Mn2NiIn3 [P4/mmm] (+2% isotropic strain within the (110) plane) was studied in GGA-PBEsol, where its a equals 3.006 Å, its cell parameter along the c axis equals 10.89 Å, its calculated density equals 8.664 g cm⁻³, its ⟨dNN⟩ equals 2.739 Å, its shortest Ni–neighbor distance in the first coordination shell equals 2.664 Å and its longest Ni–X distance (X = first-shell neighbor) equals 3.006 Å.
Li5NBr2 [Immm] (+1.5% isotropic strain within the (001) plane) was studied in HSE06 hybrid DFT, where its a equals 3.941 Å, its b lattice parameter equals 6.108 Å, its cell parameter along the c axis equals 11.64 Å, its calculated density equals 2.471 g cm⁻³, its ⟨dNN⟩ equals 2.117 Å and its shortest Li–neighbor distance in the first coordination shell equals 1.910 Å. In the lab, Li5NBr2 (Immm) shows a = 6.024, b = 11.796, c = 3.907 Å (powder X-ray diffraction, on the paper's own axes).
Sc2In2Al3N7 [Cm] (uniaxial strain ∥ [010]: -2.4%) was studied in r2SCAN meta-GGA, where its a equals 9.849 Å, its b lattice parameter equals 4.332 Å, its cell parameter along the c axis equals 6.957 Å, its calculated density equals 5.643 g cm⁻³, its ⟨dNN⟩ equals 2.073 Å and its shortest Sc–neighbor distance in the first coordination shell equals 2.161 Å.
Cd2SnPbPAs3 [P1] was studied in GGA-PBEsol, where its a equals 6.068 Å, its b lattice parameter equals 6.109 Å, its cell parameter along the c axis equals 7.400 Å, its calculated density equals 5.981 g cm⁻³, its ⟨dNN⟩ equals 2.583 Å and its shortest Sn–neighbor distance in the first coordination shell equals 2.536 Å.
Within HSE06 hybrid DFT, In6TaVO8 [Pmm2] is found to have an a of 5.926 Å, a b lattice parameter of 7.879 Å, a cell parameter along the c axis of 6.819 Å, a calculated density of 5.471 g cm⁻³, a ⟨dNN⟩ of 2.008 Å and a shortest Ta–neighbor distance in the first coordination shell of 1.841 Å.
TaMo2W3Al2 [C2] was studied in r2SCAN meta-GGA, where its a equals 7.057 Å, its b lattice parameter equals 7.058 Å, its cell parameter along the c axis equals 5.015 Å, its calculated density equals 13.01 g cm⁻³, its ⟨dNN⟩ equals 2.571 Å and its conventional-cell β equals 90.03 degrees.
ordered Sc4CNSe1.5S0.5 [C2/m] (-1.5% isotropic strain within the (001) plane) was studied in r2SCAN meta-GGA, where its a equals 11.80 Å, its b lattice parameter equals 6.822 Å, its cell parameter along the c axis equals 7.245 Å, its calculated density equals 4.615 g cm⁻³, its ⟨dNN⟩ equals 2.397 Å and its shortest N–neighbor distance in the first coordination shell equals 2.305 Å.
Pb2SiC [R3m] was studied in r2SCAN meta-GGA, where its a equals 3.388 Å, its cell parameter along the c axis equals 52.59 Å, its calculated density equals 8.662 g cm⁻³, its ⟨dNN⟩ equals 2.380 Å, its shortest Si–neighbor distance in the first coordination shell equals 1.772 Å and its longest Si–X distance (X = first-shell neighbor) equals 2.012 Å.
Within r2SCAN+D3(BJ), AgS2TaO7 [Cmcm] is found to have an a of 10.80 Å, a b lattice parameter of 7.692 Å, a cell parameter along the c axis of 7.167 Å, a calculated density of 5.185 g cm⁻³, a ⟨dNN⟩ of 1.687 Å and a shortest O–neighbor distance in the first coordination shell of 1.491 Å.
Within r2SCAN meta-GGA, AgCu7 [P-6m2] (at 3 GPa) is found to have an a of 4.089 Å, a cell parameter along the c axis of 7.289 Å, a calculated density of 8.696 g cm⁻³, a ⟨dNN⟩ of 2.353 Å, a shortest Ag–neighbor distance in the first coordination shell of 2.361 Å and a longest Ag–X distance (X = first-shell neighbor) of 2.676 Å.
GeS2 [I-42d] (uniaxial strain ∥ [001]: -3%) was studied in HSE06 hybrid DFT, where its a equals 5.820 Å, its cell parameter along the c axis equals 8.740 Å, its calculated density equals 3.068 g cm⁻³, its ⟨dNN⟩ equals 2.224 Å, its shortest S–neighbor distance in the first coordination shell equals 2.224 Å and its longest S–X distance (X = first-shell neighbor) equals 2.224 Å. In the lab, unstrained GeS2 (II, I-42d) shows a = 5.48, c = 9.14 Å. In the lab, unstrained GeS2 (orthorhombic, Fdd2) shows a density of 2.94 g/cm³ (single crystal).
CuAl6 [C2/m] was studied in r2SCAN meta-GGA, where its a equals 4.839 Å, its b lattice parameter equals 2.802 Å, its cell parameter along the c axis equals 15.74 Å, its calculated density equals 3.528 g cm⁻³, its ⟨dNN⟩ equals 2.705 Å and its conventional-cell β equals 96.12 degrees.
Within r2SCAN+D3(BJ), C10H16N4O4 [P21/c] is found to have an a of 4.968 Å, a b lattice parameter of 22.94 Å, a cell parameter along the c axis of 6.948 Å, a calculated density of 1.374 g cm⁻³, a ⟨dNN⟩ of 1.115 Å and a conventional-cell β of 128.5 degrees.
Within r2SCAN+rVV10, YGaI2Cl2 [P-1] (+1% biaxial strain in the (001) plane) is found to have an a of 7.891 Å, a b lattice parameter of 8.120 Å, a cell parameter along the c axis of 8.352 Å, a calculated density of 3.785 g cm⁻³, a ⟨dNN⟩ of 2.816 Å and a shortest Ga–neighbor distance in the first coordination shell of 2.932 Å.
AgSe [I4/m] (uniaxial strain ∥ [001]: +1.2%) was studied in r2SCAN meta-GGA, where its a equals 8.684 Å, its cell parameter along the c axis equals 5.292 Å, its calculated density equals 6.220 g cm⁻³, its ⟨dNN⟩ equals 2.546 Å, its shortest Ag–neighbor distance in the first coordination shell equals 2.546 Å and its longest Ag–X distance (X = first-shell neighbor) equals 2.692 Å.
Within r2SCAN meta-GGA, Au2InPd7Sn2 [Cm] (at p = 20 GPa) is found to have an a of 5.740 Å, a b lattice parameter of 8.885 Å, a cell parameter along the c axis of 7.242 Å, a calculated density of 13.67 g cm⁻³, a ⟨dNN⟩ of 2.696 Å and a shortest In–neighbor distance in the first coordination shell of 2.669 Å.